r2SCAN+rVV10 predicts that Sr$_3$Rb$_6$P$_4$S$_{16}$ (I-4c2) has a volume per atom of 27.4 Å3/atom. r2SCAN predicts that PbIn$_2$Pt$_2$ (P6$_3$/mmc) has a volume per atom of 22.2 Å3/atom. PBEsol predicts that ScPa$_9$ (P4/nmm) has a volume per atom of 23.5 Å3/atom. r2SCAN+rVV10 gives Cd$_2$HgF$_6$ (P-3m1) a volume per atom of 13.3 Å3/atom. r2SCAN predicts that Mg$_4$YCa$_2$Ge$_4$ (Immm) has a volume per atom of 22.0 Å3/atom. r2SCAN predicts that RuCo$_2$Zr$_3$Sb$_3$ (I-4m2) has a volume per atom of 19.4 Å3/atom. r2SCAN+rVV10 gives YNa$_2$CsCl$_6$ (Pc) a volume per atom of 27.8 Å3/atom. r2SCAN predicts that Pt2InSb (Pmmn) has a volume per atom of 20.4 Å3/atom. r2SCAN gives spinel Co$_2$MgO$_4$ a volume per atom of 9.4 Å3/atom. r2SCAN predicts that Re$_{47}$W (P-62m) has a volume per atom of 14.7 Å3/atom. r2SCAN+rVV10 gives BiBO$_3$ (R-3c) a volume per atom of 12.9 Å3/atom. Experiment gives BiBO3 (P21/c) a volume of 13.07 Å³/atom (diffraction). r2SCAN predicts that NiCeSi (I4$_1$md) has a volume per atom of 18.9 Å3/atom. PBE predicts that Ga$_3$NiCo$_2$ (P-3m1) has a volume per atom of 12.2 Å3/atom. PBE predicts that L12 In$_3$Y has a volume per atom of 25.2 Å3/atom. In the lab, it shows a volume of 24.33 Å³/atom (diffraction). PBE predicts that Cs2Pt3Pb5 (R-3m) has a volume per atom of 41.2 Å3/atom. r2SCAN+rVV10 predicts that WK$_3$P$_3$ (P2$_1$3) has a volume per atom of 29.9 Å3/atom.